Calculations on Sc2FeVO6 (space group R3) (-2.4% biaxial strain in the (0001) plane) with vdW-DF-C09 yield a net magnetization of 0.52 μ_B/atom.
Calculations on monoclinic C6H6S6 (space group No. 14) (uniaxial strain ε = +0.8% along [010]) with r2SCAN+D3(BJ) yield an orientationally averaged effective hole mass (harmonic average) of 3.610 m0.
With r2SCAN+rVV10, we obtain for rhombohedral InAlSe3 (space group No. 160) a conduction-band effective mass of 0.15 m0.
With HSE06, we obtain for tetragonal NiCa2O3F (space group No. 129) a polycrystalline shear modulus in the Voigt-Reuss-Hill approximation of 56.90 GPa, a Hill Young's modulus E_H of 149.1 GPa, a stiffness matrix element C11 of 234.1 GPa, a stiffness matrix element C12 of 99.19 GPa, a stiffness matrix element C13 of 76.39 GPa and a stiffness matrix element C33 of 210.2 GPa.
With r2SCAN, we obtain for tetragonal PbMn4Sc4Si3 (space group No. 107) (magnetic ordering: ferromagnetic) a net magnetization of 0.81 μ_B/atom.
With mTASK, we obtain for rhombohedral Al4Au3AgO8 (space group No. 166) an orientationally averaged effective hole mass (harmonic average) of 0.378 m0.
With WC, we obtain for tetragonal InFe2Si (space group No. 123) (at the lattice parameters of Fe2AlSi) a calculated band gap of 0.00 eV.
With TASK, we obtain for cubic PbRhTiLi (space group No. 216) (remark: doubtful) a conduction-band effective mass of 3.78 m0.
With r2SCAN, we obtain for hexagonal Au5Mo (space group No. 189) a cell volume per atom of 17.2 Å^3/atom.
Calculations on cubic AlIn4CuO8 (space group No. 216) with PBEsol yield a formation energy from the elements of -1.62 eV per atom.
With HSE06, we obtain for monoclinic ordered Cd0.125Hg0.375Mg0.5S0.25Se0.75 (space group No. 8) (uniaxial strain ε = -2% along [010]) a lattice parameter a of 28.63 angstrom, a lattice parameter b of 4.168 angstrom, a unit-cell parameter c of 7.430 angstrom, a ρ of 5.232 g cm⁻³, an avg. NN distance r_NN of 2.559 angstrom and a shortest S–X distance (X in the first shell) of 2.451 angstrom.
Calculations on monoclinic ZrYBa2O6 (space group No. 12) (+0.75% biaxial strain parallel to (010)) with MACE-MPA-0 (machine-learned potential) yield an E_strained − E_unstrained of 1.059 meV per atom and a mean in-plane normal stress in the tension-positive convention of 1.361 GPa.
Calculations on KCdCO3F (space group P-6m2) with PBEsol yield a conduction-band effective mass of 0.41 m0.
Calculations on TaNbMn2Ni4 (space group P4/mmm) (+0.5% uniaxial strain along [001]) with r2SCAN yield a mean transverse normal strain of -0.190 %.
Calculations on rhombohedral Al7Mo6 (space group No. 166) with HSE06 yield a density of states N(E) averaged over approximately E_F ± 0.4 eV of 0.420 states/eV per atom.
Calculations on trigonal ordered CdBeSe0.5Te1.5 (space group No. 156) with HSE06 yield a cell volume per atom of 27.0 Å^3/atom.
Calculations on rhombohedral ordered Cd0.2Zn0.8S0.4Se0.6 (space group No. 160) (-1.2% biaxial strain parallel to (0001)) with r2SCAN yield an orientationally averaged effective hole mass (harmonic average) of 0.332 m0, an E_strained − E_unstrained of 2.718 meV per atom and a mean in-plane normal stress in the tension-positive convention of -1.547 GPa.
Calculations on tetragonal Ag2SrSi2 (space group No. 139) (+2% biaxial strain parallel to (001)) with PET-OMAD-S (machine-learned potential) yield an E_strained − E_unstrained of 5.428 meV per atom and a mean in-plane normal stress in the tension-positive convention of 2.298 GPa.
With BEEF-vdW, we obtain for tetragonal RhTi8 (space group No. 139) a formation energy from the elements of -0.14 eV per atom.
With r2SCAN, we obtain for triclinic UBa2Na2O2S4 (space group No. 2) (+1.5% biaxial strain parallel to (001)) a cell volume per atom of 23.8 Å^3/atom. Experiment gives unstrained UBa2Na2O2S4 (P-1) a volume of 22.92 Å³/atom (100 K, diffraction).
With PBEsol, we obtain for orthorhombic Cr2TaC (space group No. 65) a density of states N(E) averaged over approximately E_F ± 0.2 eV of 0.922 states/eV per atom and an average v_F of 2.267 10⁵ m/s.
With rMS-RPBEl, we obtain for tetragonal TaTl2SCl5 (space group No. 107) a cell volume per atom of 33.6 Å^3/atom.
With LDA, we obtain for monoclinic AlPO4 (space group No. 4) a relative energy E_rel (reference: P6422 structure) of -6.63 meV per atom.
With vdW-DF-cx, we obtain for InGaP2 (space group P3m1) (+1.5% biaxial strain in the (0001) plane) a conduction-band effective mass of 0.08 m0. As measured, InGaP2 (alloy, F-43m) has an electron mass of 0.092 m_e (film, optically detected cyclotron resonance).
Calculations on CoSeS (space group Pmn21) (spins ferromagnetic) with PBEsol yield a formation energy from the elements of -0.43 eV per atom.
Calculations on rhombohedral In2ScTe4 (space group No. 166) with r2SCAN+D3(BJ) yield a formation energy from the elements of -0.72 eV per atom.
Calculations on orthorhombic Ni3CoHf4Si4 (space group No. 25) (at the lattice parameters of V4CoNi3Si4) with r2SCAN yield an avg. NN distance r_NN of 2.265 angstrom and a mean first-shell distance ⟨R⟩ for the Hf site of 2.607 angstrom.
Calculations on Ca6SO2F6 (space group P-31m) with rVV10 yield a cell volume per atom of 15.1 Å^3/atom.
With r2SCAN, we obtain for monoclinic Sn2Au3Ni3 (space group No. 6) (+1.6% biaxial strain parallel to (001)) a lattice parameter a of 5.612 angstrom, a lattice parameter b of 4.285 angstrom, a ρ of 13.19 g cm⁻³ and a relative change in the (001) interplanar spacing of -2.594 %.
Calculations on tetragonal NiCuLuBaO5 (space group No. 99) with PBEsol+SOC yield a density of states N(E) averaged over approximately E_F ± 0.2 eV of 0.410 states/eV per atom.
Calculations on tetragonal PbPd5Ge (space group No. 123) with MACE-MPA-0 (machine-learned potential) yield a polycrystalline shear modulus in the Voigt-Reuss-Hill approximation of 41.65 GPa, a Hill Young's modulus E_H of 112.5 GPa, a stiffness matrix element C11 of 169.4 GPa, a stiffness matrix element C12 of 111.9 GPa, a stiffness matrix element C13 of 99.53 GPa and a stiffness matrix element C33 of 170.3 GPa.
With HSE06, we obtain for monoclinic ZnPb5Se6 (space group No. 12) (uniaxial strain ε = +1% along [001]) a calculated band gap of 1.10 eV.